DFT results

We ran PBE+D3(BJ) on TaNbW2SeS7 in Pm and found that its volume is 18 Å³ per atom.
We ran GFN1-xTB (tight binding) on GeSi2N4 in Pm and found that its volume is 12 Å³ per atom.
When MgCo6Si6 in P6/mmm is calculated with PET-OMat-S (machine-learned potential), the volume is 12 Å³ per atom.
When Ge2Sn3Si3 in R3m is calculated with GGA-PBEsol, the volume is 26 Å³ per atom.
When AlBAs2 in R3m is calculated with GGA-PBE, the volume is 19 Å³ per atom.
We ran GGA-PBE on WC-type tantalum monocarbide and found that its volume is 12 Å³ per atom. Measurements on TaC (Fm-3m) find a volume of 11.04 Å³/atom (diffraction).
We ran SevenNet-0 (machine-learned potential) on LiNbO3 in C2/c and found that its volume is 13 Å³ per atom. Experimentally, LiNbO3 (R3c) has a volume of 10.63 Å³/atom (293 K, diffraction).
We ran MACE-MPA-0+D3(BJ) (machine-learned potential) on Zr2SnGeO8 in I-42m and found that its volume is 11 Å³ per atom.
We ran PET-OMat-S (machine-learned potential) on RuCuAl4 in R-3m and found that its volume is 17 Å³ per atom.
When bcc elemental silver is calculated with SevenNet-l3i5 (machine-learned potential), the volume is 18 Å³ per atom. In the lab, Ag (Fm-3m) shows a volume of 16.87 Å³/atom (diffraction).
We ran SevenNet-0 (machine-learned potential) on Y3AlO6 in Cmc21 and found that its volume is 13 Å³ per atom.
We ran r²SCAN on SrCdF4 in P4/mmm and found that its volume is 15 Å³ per atom.
We ran rSCAN on GaAlN2 in Pmn21 and found that its volume is 11 Å³ per atom.
We ran PET-OMat-S (machine-learned potential) on Ni3Sn4 in C2/m and found that its volume is 18 Å³ per atom. Experiment gives it a volume of 17.86 Å³/atom (diffraction).
We ran GGA-PBE on WTiC2 in R-3m and found that its volume is 10 Å³ per atom.
We ran GGA-PBEsol on In3Al3Sb2PAs3 in P31m and found that its volume is 27 Å³ per atom.
We ran PET-OMat-S (machine-learned potential) on Ta2AsP in Imm2 and found that its volume is 17 Å³ per atom.
We ran GGA-PBE on SnGeO4 in Cmmm and found that its volume is 11 Å³ per atom.
We ran r²SCAN on Ba3Al3SiGe2 in R32 and found that its volume is 28 Å³ per atom.
We ran MACE-MPA-0 (machine-learned potential) on B4AsPSb2 in P-42m and found that its volume is 15 Å³ per atom.
We ran MACE-MPA-0 (machine-learned potential) on MgZn3O4 in Cm and found that its volume is 12 Å³ per atom.
We ran rVV10 on Sn2SbGaTe5 in P3m1 and found that its volume is 32 Å³ per atom.
When In3Ga3Se2Te4 in Cm is calculated with r2SCAN+D3(BJ), the volume is 32 Å³ per atom.
When In2AlGaO6 in Cm is calculated with GGA-PBEsol, the volume is 12 Å³ per atom.